Calculated properties

Q: What does r2SCAN+rVV10 give for tetragonal BaMnSiTe$_4$ in I$\bar{4}$, no. 82?
A: The maximum atomic magnetic moment μ$_{max}$ is 4.38 μ_B, the magnetisation μ$_{0M}$ is 0.00 T and the ferromagnetic stabilization energy relative to the lowest competing magnetic order is -13 meV per magnetic atom.

Q: What does r2SCAN+U give for monoclinic Fe$_3$F$_8$·2H$_2$O in C2/m, no. 12?
A: The density is 3.19 g/cm³ and the formation energy ΔE$_{cp}$ relative to the most competing phases is -3 meV atom⁻¹.

Q: What does HSEsol give for PbAs2O6 in P-31m?
A: The calculated smallest direct gap is 4.39 eV, the calculated E$_g$^SOC is 3.82 eV, the density is 6.75 g/cm³ and the formation energy ΔE$_{cp}$ relative to the most competing phases is -84 meV atom⁻¹.
In experiments on PbAs2O6 (P-31m), the density is 6.42 g/cm³ (288 K, specific gravity 15/15 C, crystalline salt).

Q: What does r2SCAN+rVV10 give for rhombohedral Bi$_2$Sn$_2$Ge$_5$Te$_{10}$ in R3m, no. 160?
A: The volume is 29.6 Å³ per atom.

Q: What does r2SCAN+rVV10 give for ilmenite-type MnGeO$_3$ in R$\bar{3}$, no. 148?
A: The volume is 10.3 Å³ per atom.
When MnGeO3 (Pbca) is measured, the volume is 12.20 Å³/atom (diffraction).

Q: What does DFT-r2SCAN give for tetragonal NaTl$_2$VS$_4$ in I$\bar{4}$2m, no. 121?
A: The volume is 25.5 Å³ per atom.

Q: What does r2SCAN+rVV10 give for orthorhombic La$_2$Eu$_2$C$_2$Cl$_5$ in Immm, no. 71 (remark: the magnetic order is undecided)?
A: The maximum atomic magnetic moment μ$_{max}$ is 6.62 μ_B, the magnetisation μ$_{0M}$ is 0.58 T, the absolute value of the spin polarization at E$_F$ is 56 % and the ferromagnetic stabilization energy relative to the lowest competing magnetic order is 1 meV per magnetic atom.

Task: estimate the DFT-r2SCAN result for trigonal CsLaAl$_4$Si$_4$ in P$\bar{3}$m1, no. 164.
Answer: density 3.36 g/cm³, E$_{coh}$ per atom 4.03 eV atom⁻¹ and electronic DOS g(E$_F$) 0.195 per eV per atom

Q: What does DFT-HSE06 give for orthorhombic CeSnSe$_4$ in Imm2, no. 44?
A: The calculated energy band gap is 1.26 eV.

Task: estimate the DFT-r2SCAN result for NiCdSb2 in P-3m1 (no spin).
Answer: K$_0$ 75 GPa

Q: What does PBE0 give for orthorhombic CsPO$_2$F$_2$ in Pnma, no. 62?
A: The heat of formation is -2.64 eV atom⁻¹.

Q: What does r2SCAN+rVV10 give for rhombohedral In$_2$Se$_3$ in R3m, no. 160?
A: The indirect-exciton binding energy E$_b$ with phonon screening included is 0.0097 eV, the E$_b$ (lowest exciton, electronic + ionic screening) is 0.0097 eV, the ground-state exciton radius with lattice screening is 57.9 Å, the relative decrease in lowest-exciton binding energy from ionic screening is 54 % and the ħω_ph at 90% of cumulative ionic screening is 32 meV.

Q: What does r2SCAN+rVV10 give for trigonal Gd$_2$PI$_2$ in P$\bar{3}$m1, no. 164?
A: The maximum atomic magnetic moment μ$_{max}$ is 7.04 μ_B, the magnetisation μ$_{0M}$ is 0.00 T, the absolute value of the spin polarization at E$_F$ is 0.0 % and the ferromagnetic stabilization energy relative to the lowest competing magnetic order is -4 meV per magnetic atom.

Q: What does r2SCAN+U give for MoBr3 in Pm-3m?
A: The density is 3.89 g/cm³ and the formation energy ΔE$_{cp}$ relative to the most competing phases is 359 meV atom⁻¹.
As measured, MoBr3 (hexagonal, P63/mcm) has a density of 4.89 g/cm³ (298 K).

Q: What does r2SCAN+U give for orthorhombic CsFeCrF$_6$ in Imma, no. 74?
A: The maximum atomic magnetic moment μ$_{max}$ is 3.45 μ_B, the magnetisation μ$_{0M}$ is 0.00 T and the ferromagnetic stabilization energy relative to the lowest competing magnetic order is -12 meV per magnetic atom.

Q: What does DFT-HSE06 give for orthorhombic LaScO$_3$ in Pnma, no. 62?
A: The calculated energy band gap is 5.87 eV.
In the lab, it shows a band gap of 6.0 eV (onset of optical conductivity).

Task: estimate the DFT-r2SCAN result for cubic CeYNi$_4$ in F$\bar{4}$3m, no. 216 (NM calculation).
Answer: volume 15.1 Å³ per atom

Q: What does r2SCAN+U give for orthorhombic LiMnSbO$_4$ in Imma, no. 74?
A: The volume is 11.7 Å³ per atom.

Task: estimate the DFT-HSE06 result for CsLiSO4 in F-43m.
Answer: magnetization M 0.00 μB/atom

Task: estimate the DFT-PBE result for orthorhombic AgIrF$_7$ in Imma, no. 74.
Answer: magnetization M 0.24 μB/atom

Task: estimate the DFT-r2SCAN result for cubic GdPd$_6$Hg in Fm$\bar{3}$m, no. 225.
Answer: magnetization M 0.00 μB/atom

Task: estimate the r2SCAN+U result for tetragonal Sr$_5$La$_2$V$_2$O$_{11}$ in I4/mmm, no. 139.
Answer: formation energy ΔE$_{cp}$ relative to the most competing phases 44 meV atom⁻¹

Task: estimate the DFT-r2SCAN result for orthorhombic SrB$_2$C$_4$ in Cmcm, no. 63.
Answer: heat of formation -0.30 eV atom⁻¹

Task: estimate the r2SCAN+rVV10 result for antifluorite Na$_2$S in Fm$\bar{3}$m, no. 225.
Answer: density 1.90 g/cm³, formation energy ΔE$_{cp}$ relative to the most competing phases -598 meV atom⁻¹ and E$_{coh}$ per atom 3.05 eV atom⁻¹
When it is measured, the density is 1.86 g/cm³ (printed as specific gravity) and the cohesive energy is 208 kcal/mol (298 K).

Task: estimate the DFT-r2SCAN result for tetragonal Mg(BF$_4$)I in P4$_2$/ncm, no. 138.
Answer: density 3.27 g/cm³ and E$_{coh}$ per atom 4.63 eV atom⁻¹

Task: estimate the DFT-r2SCAN result for monoclinic Ni$_2$ZnSi in P2$_1$/m, no. 11.
Answer: magnetization M 0.00 μB/atom

Task: estimate the DFT-r2SCAN result for hexagonal Mn$_2$Sb$_2$Te$_5$ in P6$_3$/mmc, no. 194.
Answer: heat of formation -0.31 eV atom⁻¹

Task: estimate the r2SCAN+rVV10 result for delafossite CuGaO2 in R-3m.
Answer: magnetization M 0.00 μB/atom

Task: estimate the DFT-HSE06 result for MgReH9 in P-6.
Answer: calculated smallest direct gap 6.00 eV

Task: estimate the DFT-PBE result for tetragonal LaMnCuGe$_2$ in I$\bar{4}$m2, no. 119.
Answer: heat of formation -0.48 eV atom⁻¹

Task: estimate the DFT-PBE result for tetragonal Cs$_4$Pd$_2$Sn$_9$ in P4, no. 75.
Answer: heat of formation -0.25 eV atom⁻¹

Task: estimate the DFT-HSE06 result for tetragonal Ba$_2$AsCl in I4$_1$/amd, no. 141.
Answer: calculated energy band gap 1.08 eV